{"compound": "low cristobalite (O2Si)", "method": "DFT (PBEsol)", "cell volume per atom [Å³ per atom]": 14.7, "experimental value": "volume = 14.35 Å³/atom (diffraction)"}
{"compound": "Al6PAs3Sb2", "space_group": "Pmm2", "method": "DFT-LDA", "distance from Al to its farthest first-shell neighbor [angstrom]": 2.606}
{"compound": "cubic Ga4N3P", "space_group": "No. 215", "system": "+1% biaxial strain in the (111) plane", "method": "DFT (PBEsol)", "unit-cell edge length a [angstrom]": 4.765, "density [g/cc]": 5.401, "average distance from each atom to its closest neighbor [angstrom]": 2.035, "minimum distance from Ga to its nearest neighbors [angstrom]": 2.007, "distance from Ga to its farthest first-shell neighbor [angstrom]": 2.226, "out-of-plane strain normal to (111) [%]": -0.528}
{"compound": "wurtzite InSb", "space_group": "P63mc", "system": "-1.5% uniaxial strain along [1-100]", "method": "DFT-LDA", "E_strained − E_unstrained [meV per atom]": 1.345, "longitudinal stress in uniaxial tension (+) or compression (−) [GPa]": -0.885}
{"compound": "monoclinic LuO7Si2Y", "space_group": "No. 5", "system": "at 3 GPa", "method": "HSE06 hybrid DFT", "calculated minimum vertical band gap [eV]": 6.675}
{"compound": "SiTeO4", "space_group": "Cmmm", "method": "DFT (PBE)", "orientationally averaged effective hole mass (harmonic average) [m0]": 0.507}
{"compound": "orthorhombic GeO6Si2", "space_group": "No. 21", "method": "DFT (PBE)", "remark": "doubtful", "avg. NN distance at the Ge site (4 neighbors) [angstrom]": 1.744}
{"compound": "hexagonal CuS", "space_group": "No. 194", "system": "on the lattice of CuSe", "method": "DFT (PBEsol)", "average distance from each atom to its closest neighbor [angstrom]": 2.285, "average first-shell bond length around the S site [angstrom]": 2.351}